Formula; Symmetry; Case; observed; Theory; Remark; Result
monoclinic AsTe2; C2/m; -; -; DFT (r2SCAN); -; "a 14.95 Å; lattice parameter b 3.964 Å; lattice parameter c 6.390 Å; ρ 6.198 g/cm³; mean nearest-neighbour distance 2.683 Å; conventional unit-cell parameter β 110.8 degrees"
HfZrPdZn; P4mm; -; -; r2SCAN+SOC; -; "average DOS within approximately ±0.2 eV of the Fermi level 0.837 states/eV per atom; Fermi velocity averaged over the Fermi surface 3.032 10⁵ m/s"
CuGaI4; I-4; at 0.5 GPa; -; DFT (r2SCAN); -; computed energy band gap 2.0 eV
Rb2NaAgTiSe4; C222; -; -; HISS; doubtful: it includes the strain energy of another functional's geometry; Rb2Ag2TiSe4–Rb2Na2TiSe4 mixing energy (C222 endmembers as reference) -7.720 meV per atom
tetragonal ZrSc2Mg; P4/mmm; -; -; SCAN; -; average volume per atom 24 Å³ per atom
tetragonal ZnLa2Ca; P4/mmm; -; -; PET-OMat-S (machine-learned potential); -; formation energy per atom -0.1 eV/atom
orthorhombic PtPd2Cs2Se4; Fmmm; -; -; DFT (r2SCAN); -; "ρ 6.157 g/cm³; mean nearest-neighbour distance 2.768 Å; a 6.519 Å; lattice parameter b 11.37 Å; lattice parameter c 14.41 Å; average distance from Pt to its 4 nearest neighbors 2.468 Å"
tetragonal BaO2; I4/mmm; -0.75% uniaxial strain along [001]; -; revPBE0; -; computed energy band gap 4.6 eV
monoclinic GaI; C2/m; -; -; DFT (LDA); -; average volume per atom 35 Å³ per atom
NaICl2; C2/c; -; -; r2SCAN+D4; -; formation energy per atom -1.2 eV/atom
hexagonal RuWTiC; P-6m2; -; -; hybrid DFT (HSE06); -; average DOS within approximately ±0.2 eV of the Fermi level 0.384 states/eV per atom
cubic IrMoGe; F-43m; -; -; PBEsol+DMFT; -; "largest persistent d-electron local moment in the paramagnet 0.250 μB; highest instantaneous on-site magnetic moment of the d electrons 1.812 μB; mass enhancement m*/m 1.173"
tetragonal K3CsH4; I4/mmm; at p = 3 GPa; -; DFT (r2SCAN); -; "a 5.584 Å; lattice parameter c 11.05 Å; ρ 2.451 g/cm³; mean nearest-neighbour distance 2.695 Å; smallest first-neighbour distance of cesium 2.792 Å; d_max from Cs to its first coordination shell 2.952 Å"
PtSeO4; I-4; -; -; SCAN; -; CBM effective mass 0.68 m0
trigonal Hg5MgS3Se3; P3m1; -; -; DFT (r2SCAN); -; "ρ 6.917 g/cm³; mean nearest-neighbour distance 2.578 Å; a 4.250 Å; lattice parameter c 20.88 Å; average distance from the Hg site to its 4 nearest neighbors 2.621 Å"
tetragonal Hf3Ba4O10; I4/mmm; at p = 4 GPa; -; DFT (PBEsol); -; "lowest q = 0 optical phonon frequency ν_opt (minus sign if imaginary) 50.53 1/cm; mean electronic dielectric constant ε∞ 4.643; polarization-averaged long-wavelength refractive index 2.155; Δn (ne − no) 0.013"
SiC; Imm2; -; SiC (R3m): volume = 10.35 Å³/atom (diffraction); hybrid DFT (HSE06); -; average volume per atom 11 Å³ per atom
monoclinic ScCrCu2O4; C2/m; -; -; DFT (r2SCAN); -; net magnetization 0.0 μB/atom
tetragonal RhIr2Fe; I-4m2; at p = 4 GPa; -; vdW-DF2; -; net magnetization 0.9 μB/atom
MgSnO3; P21/m; -2.4% uniaxial strain along [010]; -; DFT (r2SCAN); without LO-TO splitting; top zone-centre optical mode 729 1/cm
tetragonal VWSi2; P4mm; -; -; AM05; -; "average DOS within approximately ±0.2 eV of the Fermi level 0.490 states/eV per atom; Fermi velocity averaged over the Fermi surface 3.524 10⁵ m/s"
cubic IrSrNaH6; F-43m; -; -; DFT (PBEsol); -; "Voigt-Reuss-Hill Poisson ratio ν_VRH 0.248; speed of sound (longitudinal, polycrystalline) 3.838 km s⁻¹; polycrystalline transverse sound velocity 2.222 km s⁻¹; Debye temperature from elastic constants 327.9 K"
tetragonal CuRbSe; I4/mmm; -; -; DFT (r2SCAN); -; "ρ 3.449 g/cm³; mean nearest-neighbour distance 2.645 Å; a 11.31 Å; lattice parameter c 6.861 Å; average distance from the Se site to its 2 nearest neighbors 2.257 Å"
tetragonal MnLaSi; P4/nmm; -; -; HSEsol; -; computed energy band gap 0.0 eV